Calculated properties

Measurements on GaTe (C2/m) find a volume of 29.94 Å³/atom (diffraction).
Task: estimate the PBE+D3(BJ) result for GaTe (gallium monotelluride) in #186.
Answer: V/N 30 Å³/atom